Formula & Symmetry & Case & experimental value & Functional & Remark & Result \\
\hline
TiWSi$_{2}$ & Pmm2, No. 25 & (001) plane strained biaxially by +1% & - & PBEsol & - & average DOS within approximately ±0.2 eV of the Fermi level 0.396 states/eV per atom; average Fermi velocity 6.048 10⁵ m/s; elastic strain energy 2.837 meV per atom; ⟨σ$_{∥}$⟩ (tension positive) 3.302 GPa \\
ordered Si$_{0.5}$Ge$_{0.5}$ & R3m, No. 160 & (0001) plane strained biaxially by -0.5% & Si0.5Ge0.5 (diamond-type random alloy, Fd-3m): highest zone-centre phonon = 490 cm⁻¹ (film, 300 K, Raman scattering) & PBE & without LO-TO splitting & ω$_{max}$(Γ) 455 1/cm \\
Zr$_{2}$LaNaO$_{6}$ & Fm$\bar{3}$m, No. 225 & - & - & r2SCAN & doubtful: it includes the strain energy of another functional's geometry & ΔE (vs. Cm phase) 99.00 meV per atom \\
ZrCl4 & P2/c & -3% uniaxial strain along [100], other dimensions held & - & PBE+D3(BJ) & doubtful & electron band mass 3.06 m_0 \\
B2NP & P3m1 & - & - & rVV10 & - & E$_{form}$ -0.27 eV per atom \\
Pb2SbNbO6 & Amm2 & - & - & PBEsol & - & electron band mass 0.62 m_0 \\
platinum diselenide (PtSe$_{2}$) & - & sheet & - & PBEsol & - & wavenumber of the lowest-lying optical phonon at the Brillouin zone centre (negative if imaginary) 177.8 1/cm \\
ordered Sc$_{0.75}$In$_{0.25}$N & I4/mmm, No. 139 & - & - & HSEsol & - & theoretical direct band gap 1.742 eV \\
FeNi & C2/m, No. 12 & (001) plane strained biaxially by -1.5% & unstrained FeNi (alloy, Fm-3m): ordered moment = 2.6 μB (for Fe, neutron diffuse scattering) & PBEsol & - & average DOS within approximately ±0.2 eV of the Fermi level 0.916 states/eV per atom; average Fermi velocity 2.918 10⁵ m/s; spin polarization near E$_{F}$ -47.63 %; maximum atom-resolved spin moment 2.491 Bohr magnetons; ⟨σ$_{∥}$⟩ (tension positive) -5.327 GPa \\
alpha-silicon nitride & - & [11$\bar{2}$0] axis strained by -2.4%, remaining dimensions unchanged & unstrained Si3N4 (P31c): optical gap = 5.6 eV (powder, diffuse reflectance edge) & HSE06@PBE & - & theoretical direct band gap 6.284 eV \\
ZnBe$_{2}$F$_{6}$ & C222, No. 21 & - & - & r2SCAN & - & mean atomic volume 14.9 Å³ per atom \\
vanadium disulfide (VS$_{2}$) & P4$_{2}$/mnm, No. 136 & - & - & LDA & - & average DOS within approximately ±0.2 eV of the Fermi level 0.785 states/eV per atom \\
Sn3PO4F3 & R3 & +1% biaxial strain in the (0001) plane, other dimensions held & - & PBE & - & ⟨d$_{NN}$⟩ 1.862 Å; minimum first-shell distance around F 2.116 Å; longest F–neighbour distance in the first coordination sphere 2.325 Å \\
FePt & Pm$\bar{3}$m, No. 221 & - & FePt (P4/mmm): volume = 13.70 Å³/atom (diffraction) & PBEsol & not the ground state & mean atomic volume 13.8 Å³ per atom \\
MnGeO$_{4}$ & Cmmm, No. 65 & lattice fixed to that of MnSnO$_{4}$ & - & LDA & - & maximum atom-resolved spin moment 2.708 Bohr magnetons \\
CuIr & P$\bar{6}$m2, No. 187 & uniaxial [1$\bar{1}$00] strain of -1.5% & - & LDA & - & average DOS within approximately ±0.2 eV of the Fermi level 1.174 states/eV per atom; average Fermi velocity 3.085 10⁵ m/s \\
SnPbSi4Ge6 & C222 & - & - & SevenNet-l3i5 (machine-learned potential) & - & mean atomic volume 24.7 Å³ per atom \\
zabuyelite (lithium carbonate) & - & (001) plane strained biaxially by +2.4% & unstrained Li2CO3 (C2/c): optical gap = 7.5 eV (roughly, between 7.1 and 7.6 eV by the onset's assumed shape, at 295 K, by reflection electron energy loss spectroscopy) & HSE06@PBE & - & theoretical bandgap energy 7.19 eV \\
V4GaS8 & F-43m & - & a = 9.661 Å (300 K, X-ray powder diffraction) & PBE & - & unit-cell parameter a 9.727 Å; theoretical density 3.825 g cm⁻³; ⟨d$_{NN}$⟩ 2.304 Å; minimum first-shell distance around S 2.303 Å; longest S–neighbour distance in the first coordination sphere 2.537 Å \\
6H-silicon carbide & - & pressure 12 GPa, P63mc form 2 before optimization & SiC (6-layer polytype, P63mc) at ambient pressure: volume = 10.36 Å³/atom (diffraction) & non-SCC DFTB (tight binding) & - & mean atomic volume 10.0 Å³ per atom \\
V$_{6}$SiAs & Pm$\bar{3}$, No. 200 & uniaxial [001] strain of -1.5% & - & PBEsol & - & theoretical bandgap energy 0.00 eV \\
ordered Ba0.5Ca0.5ZrO3 & Amm2 & - & - & PBE & - & electron band mass 0.77 m_0 \\
MgCuZn4O6 & P3m1 & - & - & MACE-MPA-0 (machine-learned potential) & - & Hill-averaged shear modulus G$_{H}$ 34.68 GPa; Young's modulus E in the Hill approximation 95.39 GPa; single-crystal elastic constant C11 185.4 GPa; single-crystal elastic constant C12 113.8 GPa; single-crystal elastic constant C13 93.60 GPa; single-crystal elastic constant C33 179.1 GPa \\
MoNbTa$_{2}$C$_{4}$ & R3m, No. 160 & - & - & MS2 & - & average DOS within approximately ±0.2 eV of the Fermi level 0.387 states/eV per atom \\